compound & space group & case & functional & remark & result & experiment \\
\hline
cubic ordered Mg$_{0.5}$Zn$_{0.5}$Sc$_2$Se$_4$ & F$\bar{4}$3m, cubic & +1% (001) biaxial strain & WC & - & computed direct band gap 0.379 eV & - \\
tetragonal AgBiS$_2$ & P4mm, tetragonal & - & HSEsol & - & computed direct band gap 0.433 eV & - \\
orthorhombic PtSeO$_4$ & Cmcm, orthorhombic & - & GW (G0W0 from r²SCAN) & - & computed direct band gap 1.290 eV & - \\
AgCN & P6mm & - & HSE06+D3 & - & computed direct band gap 4.230 eV; m$_h$* (harmonic average over directions) 1.299 m_0; median energy of optical excitations 8.733 eV & - \\
monoclinic C$_8$H$_4$N$_2$Se$_2$ & P2$_1$/c, monoclinic & - & rVV10 & - & computed direct band gap 2.617 eV & - \\
C12H8O2S & C2/c & - & HSE06+D3 & - & computed direct band gap 3.841 eV & - \\
monoclinic Te$_2$PtS$_6$ & C2/m, monoclinic & [010] axis strained by +1.5%, remaining dimensions unchanged & HSE06+D3 & - & computed direct band gap 1.533 eV; strain-induced change in total energy 1.992 meV per atom; applied uniaxial stress (σ > 0 for tension) 1.871 GPa & - \\
trigonal ordered Mg$_{0.5}$Cd$_{0.25}$Zn$_{0.25}$S & P3m1, trigonal & +2.4% biaxial strain in (0001), no Poisson relaxation & HSE06 & - & computed direct band gap 2.953 eV; m$_h$* (harmonic average over directions) 0.712 m_0; strain-induced change in total energy 10.61 meV per atom; avg. in-plane stress (+ = tension) 3.171 GPa & - \\
monoclinic ordered KTa$_{0.5}$Nb$_{0.5}$O$_3$ & Cm, monoclinic & uniaxial strain ε = +2% along [001] & GW (G0W0 from r²SCAN) & - & computed direct band gap 4.188 eV & - \\
trigonal ZrMo$_2$O$_8$ & P$\bar{3}$m1, trigonal & uniaxial strain ε = +2% along [11$\bar{2}$0] & rev-vdW-DF2 & doubtful: the cells may differ in a second way, such as a distortion that only some of them made, so their differences needn't come from the stated change & computed direct band gap 3.025 eV & - \\
A-type Lu2O3 & P-3m1 & - & DD-RSH-CAM & - & computed direct band gap 6.745 eV & Lu2O3 (Ia-3): band gap 5.5 eV (optical edge) \\
K2NiF4-type Ca$_2$SiO$_4$ & - & at 4 gigapascals & HSE06 & - & computed direct band gap 6.974 eV; m$_h$* (harmonic average over directions) 1.064 m_0 & - \\